First-principles data

formula; symmetry; case; theory; result; measured
Al₂Ga₅PAs₆; Cm, no. 8; -; GGA-PBE; "a 6.988 Å; cell length b 4.035 Å; lattice parameter c 23.18 Å"; -
C14 Laves phase Au₂K; P6₃/mmc, no. 194; -; GGA-PBE; "a 5.786 Å; lattice parameter c 9.860 Å; mass density 10.06 g/cm3; average nearest-neighbor distance ⟨dNN⟩ 3.068 Å; minimum interatomic distance 2.878 Å"; a = 5.623, c = 9.791 Å (diffraction)
phosphorus (P); Cmce, no. 64; -; PBE+D3(BJ); "a 3.317 Å; cell length b 10.19 Å; lattice parameter c 4.173 Å; mass density 2.916 g/cm3; average nearest-neighbor distance ⟨dNN⟩ 2.223 Å; average distance d_avg from P to the 3 nearest atoms 2.231 Å"; a = 3.32 Å (oC8, on the paper's own axes), density = 2.7 g/cm³ (black, 293 K)
ZrC; -; (110) film, about 8 Å thick; GGA-PBEsol; "a 3.301 Å; cell length b 4.669 Å; average nearest-neighbor distance ⟨dNN⟩ 2.254 Å; height difference Δz between the highest and lowest atoms 6.451 Å"; -
Hf₄C₃N; Pm-3m, no. 221; point defect O(C), 1 out of 12; DFT-LDA; "a 4.545 Å; avg. dopant–NN distance (6 neighbors) 2.329 Å; per-atom volume change ΔV/V0 -0.349 %"; -
CdZn2S2Se; I-4m2; -; r2SCAN meta-GGA; "a 3.974 Å; lattice parameter c 17.08 Å; mass density 4.756 g/cm3; average nearest-neighbor distance ⟨dNN⟩ 2.403 Å; minimum interatomic distance 2.359 Å"; -
As2Se3; C2/m; -; PBE+D3(BJ); "a 13.20 Å; cell length b 3.745 Å; lattice parameter c 9.259 Å; mass density 5.642 g/cm3; average nearest-neighbor distance ⟨dNN⟩ 2.538 Å; angle between the a and c axes of the conventional cell 96.09 °"; "a = 13.37, b = 3.73, c = 9.31 Å (powder, diffraction, on the paper's own axes); As2Se3 (amorphous): density = 4.6 g/cm³"
PtPI; P3m1, no. 156; -; PBE+D3(BJ); "a 3.731 Å; mass density 9.267 g/cm3; average nearest-neighbor distance ⟨dNN⟩ 2.547 Å; average spacing between adjacent layers 5.247 Å"; -
ordered Sc₀.₅In₀.₅N; Cm, no. 8; -; r2SCAN meta-GGA; "a 16.77 Å; cell length b 3.258 Å; lattice parameter c 5.630 Å; mass density 6.453 g/cm3; average nearest-neighbor distance ⟨dNN⟩ 2.265 Å; angle between the a and c axes of the conventional cell 109.5 °"; -
lead aluminate (PbAl₂O₄); Ama2, no. 40; -; GGA-PBEsol; "a 8.465 Å; cell length b 9.209 Å; lattice parameter c 5.093 Å"; a = 8.458, b = 9.234, c = 5.07 Å (diffraction, on the paper's own axes)
HfS3; P21/m; under +1.5% of biaxial strain in the (001) plane; PBE+D3(BJ); "a 5.121 Å; cell length b 3.626 Å; lattice parameter c 8.802 Å"; HfS3 (monoclinic ZrSe3-type, P21/m): a = 5.114, b = 3.608, c = 8.974 Å (powder XRD, on the paper's own axes)
W₂CuLi₂O₈; P-1, no. 2; point defect N(O) (next to 1 Li and 1 W), 6.25% N doping; GGA-PBE; "a 5.152 Å; cell length b 5.425 Å; lattice parameter c 5.919 Å; avg. dopant–NN distance (2 neighbors) 1.947 Å; per-atom volume change ΔV/V0 -0.123 %"; -
AgCsBr₂; P2₁/m, no. 11; point defect Te(Br) (4-fold site), 1 out of 16; GGA-PBEsol; "a 4.637 Å; cell length b 5.733 Å; lattice parameter c 10.15 Å; avg. dopant–NN distance (4 neighbors) 2.746 Å; per-atom volume change ΔV/V0 0.950 %"; -
Al₂GaB₂N₅; R3m, no. 160; -; GGA-PBEsol; "a 2.917 Å; lattice parameter c 35.95 Å"; -
bismuth arsenide (BiAs); R3m, no. 160; -; r2SCAN meta-GGA; "a 4.194 Å; lattice parameter c 11.26 Å"; -
AlRu₂Nb; P4/mmm, no. 123; point defect Ga(Al), 12.5% Ga doping; DFT-LDA; "a 3.065 Å; lattice parameter c 6.001 Å; avg. dopant–NN distance (8 neighbors) 2.618 Å; per-atom volume change ΔV/V0 0.100 %"; -
hcp ruthenium metal; -; -; GGA-PBE; "a 2.720 Å; lattice parameter c 4.295 Å; mass density 12.20 g/cm3; average nearest-neighbor distance ⟨dNN⟩ 2.660 Å; minimum interatomic distance 2.660 Å"; a = 2.706 Å (hexagonal, 293 K), density = 12.2 g/cm³ (hexagonal close packed)
zircon-type scandium orthophosphate; -; -; GGA-PBE; "a 6.669 Å; lattice parameter c 5.830 Å"; a = 6.571, c = 5.789 Å (xenotime (zircon-type) tetragonal, 300 K, powder XRD)
cobalt aluminum oxide spinel; -; -; r2SCAN meta-GGA; a 8.091 Å; a = 8.105 Å (spinel)
In₆Au₆Zr₃Hf; I-42m, no. 121; -; GGA-PBE; "a 6.093 Å; lattice parameter c 17.64 Å"; -
FeTeSe; Pmn2₁, no. 31; point defect Mn(Fe), 25% Mn doping; GGA-PBE; "a 3.745 Å; cell length b 5.075 Å; lattice parameter c 6.067 Å; avg. dopant–NN distance (6 neighbors) 2.502 Å; per-atom volume change ΔV/V0 1.331 %"; -
WZ indium(III) phosphide; -; point defect Ge(P), 5.56% Ge doping; GGA-PBE; "a 4.214 Å; lattice parameter c 6.920 Å; avg. dopant–NN distance (4 neighbors) 2.614 Å; per-atom volume change ΔV/V0 0.668 %"; -
WVSi₂C₄; P3m1, no. 156; -; GGA-PBE; "a 3.113 Å; lattice parameter c 10.93 Å"; -
ordered Sn₀.₂₅Si₀.₇₅O₂; C2/m, no. 12; point defect N(O) (next to 3 Si), 12.5% N doping; GGA-PBE; "a 8.741 Å; cell length b 5.741 Å; lattice parameter c 4.409 Å; avg. dopant–NN distance (3 neighbors) 1.912 Å; per-atom volume change ΔV/V0 1.603 %"; -
ordered Mg₀.₄Zn₀.₆O; Imm2, no. 44; -; GGA-PBE; "a 3.277 Å; cell length b 16.35 Å; lattice parameter c 4.576 Å"; -
Al₂AgCo; P4/mmm, no. 123; point defect Sn(Al), 1 out of 16; r2SCAN meta-GGA; "a 2.888 Å; lattice parameter c 6.745 Å; avg. dopant–NN distance (4 neighbors) 2.581 Å; per-atom volume change ΔV/V0 2.021 %"; -
elpasolite FeNaRb₂F₆; -; -; r2SCAN meta-GGA; a 8.422 Å; a = 8.462 Å (single crystal, 293 K, single-crystal X-ray diffraction)
ordered Cd₀.₅Zn₀.₅Se; R3m, no. 160; -; GGA-PBEsol; "a 4.129 Å; lattice parameter c 20.43 Å; mass density 5.543 g/cm3; average nearest-neighbor distance ⟨dNN⟩ 2.488 Å; minimum interatomic distance 2.433 Å"; -
boron carbide (B₄C); Cm, no. 8; -; GGA-PBEsol; "a 8.747 Å; cell length b 5.583 Å; lattice parameter c 5.030 Å; mass density 2.556 g/cm3; average nearest-neighbor distance ⟨dNN⟩ 1.609 Å; angle between the a and c axes of the conventional cell 118.7 °"; B4C (R-3m): density = 2.52 g/cm³ (pore-free)
AlGa₂As₃; Cm, no. 8; point defect S(As) (site 5 of 6), 4.17% S doping; GGA-PBEsol; "a 20.88 Å; cell length b 4.034 Å; lattice parameter c 6.979 Å; avg. dopant–NN distance (4 neighbors) 2.477 Å; per-atom volume change ΔV/V0 0.273 %"; -
Al₃Rh; Pm-3m, no. 221; point defect Si(Al), 1 out of 24; GGA-PBEsol; "a 3.841 Å; avg. dopant–NN distance (12 neighbors) 2.720 Å; per-atom volume change ΔV/V0 0.003 %"; -
ordered MoSe₁.₅Te₀.₅; P3m1, no. 156; point defect As(Se) (site 2 of 3), -1.5% (0001) epitaxial strain, dopant fraction 1/27; PBE+D3(BJ); "a 3.281 Å; lattice parameter c 12.94 Å; avg. dopant–NN distance (3 neighbors) 2.550 Å; per-atom volume change ΔV/V0 -0.773 %"; -